We ran HSE06 on Cs₂Hg₂BiSb in No. 25 and found that its theoretical Eg is 0.0 eV.
When alpha-SnS in Pnma is calculated with HSE06, the theoretical Eg is 1.4 eV. Measurements on it find a band gap of 1.1 eV (orthorhombic, approximate).
When Tl2PtTiSe4 in I4/mcm is calculated with HSE06, the theoretical Eg is 1.0 eV.
We ran r²SCAN+U on LiCo3O5 in Cm and found that its theoretical Eg is 1.9 eV.
We ran HSE06 on ZrSiO4 in I41/amd and found that its theoretical Eg is 6.5 eV. Experimentally, it has a band gap of 7.1 eV (estimate from synchrotron-excited luminescence spectra).
We ran r²SCAN on Mg3In in Fm-3m and found that its theoretical Eg is 0.0 eV. When Mg3In (AuCu3 type, Pm-3m) is measured, the band gap is 0 eV (a metal, no gap).
When NbOs in No. 123 is calculated with PBEsol, the theoretical Eg is 0.0 eV. In the lab, NbOs (phase not stated) shows a band gap of 0 eV (a metal, no gap).
We ran HSE06 on alpha-quartz SiO₂ and found that its theoretical Eg is 7.8 eV. In the lab, it shows a band gap of 9.0 eV (quartz, approximate).
We ran r²SCAN on SrLu₂Al₂O₇ in No. 46 and found that its theoretical Eg is 4.6 eV.
We ran r²SCAN on Li₂PbGeS₄ in No. 91 and found that its theoretical Eg is 0.3 eV. Measurements on Li2PbGeS4 (tetragonal, I-42m) find a band gap of 2.41 eV.
When ThNCl in No. 129 is calculated with DD-r²SCANH with spin-orbit coupling, the theoretical Eg is 4.1 eV. Experiment gives it a band gap of 3.79 eV (UV-vis diffuse reflectance).
We ran HSE06 on AuS₂ in No. 15 and found that its theoretical Eg is 1.6 eV.
When Pb₂GeTeSe₂ in No. 156 is calculated with HSE06, the theoretical Eg is 0.9 eV.
We ran HSE06 on CsBr₂F in No. 99 and found that its theoretical Eg is 3.1 eV.
When Th3Si2 in P4/mbm is calculated with r²SCAN, the theoretical Eg is 0.0 eV.
We ran HSE06 on GeCN₂ in No. 166 and found that its theoretical Eg is 1.6 eV.
When HgSb4Se7 in C2/m is calculated with HSE06 with spin-orbit coupling, the theoretical Eg is 0.5 eV.
When KZn4AsP2 in R3m is calculated with r²SCAN, the theoretical Eg is 0.4 eV.
We ran r²SCAN on Ti₂In₅ in No. 127 and found that its theoretical Eg is 0.0 eV. Measurements on Ti2In5 (P4/mbm) find a band gap of 0 eV (metallic, no gap).
We ran DD-r²SCANH with spin-orbit coupling on Rb₂Li₂HfSe₄ in No. 12 and found that its theoretical Eg is 2.4 eV.
When Cs2O2 in Immm is calculated with HSE06, the theoretical Eg is 3.1 eV.
We ran HSE06 on Y₂WO₆ in No. 19 and found that its theoretical Eg is 4.8 eV.
We ran HSE06 on tetradymite Bi2Te2S in R-3m and found that its theoretical Eg is 1.0 eV. Experiment gives Bi2Te2S (R-3m) a band gap of 0.22 eV (polycrystal, from the Seebeck coefficient against temperature).
When RbCu3Te3 in P63/m is calculated with r²SCAN, the theoretical Eg is 0.0 eV.
When YAu2ScO4 in P2/m is calculated with r²SCAN+rVV10, the theoretical Eg is 2.4 eV.
When Tm₂Hg₄Cd₂Zn in No. 12 is calculated with r²SCAN (remark: 4f levels left out), the theoretical Eg is 0.0 eV.
When KPd₃Si₂ in No. 74 is calculated with r²SCAN, the theoretical Eg is 0.0 eV.
When Sc2TaAlC2 in P63/mmc is calculated with r²SCAN, the theoretical Eg is 0.0 eV.
When CsLaO2 in P63/mmc is calculated with HSE06, the theoretical Eg is 4.3 eV.
When SrCrMoS₄ in No. 6 is calculated with r²SCAN+rVV10, the theoretical Eg is 0.8 eV.
When Hg(SCN)₂ in No. 12 is calculated with HSE06, the theoretical Eg is 3.4 eV.
When CdIn₂Se₄ in No. 111 is calculated with GW (G0W0@r²SCAN), the theoretical Eg is 2.1 eV. Measurements on it find a band gap of 1.61 eV (pseudocubic, 300 K, indirect, optical).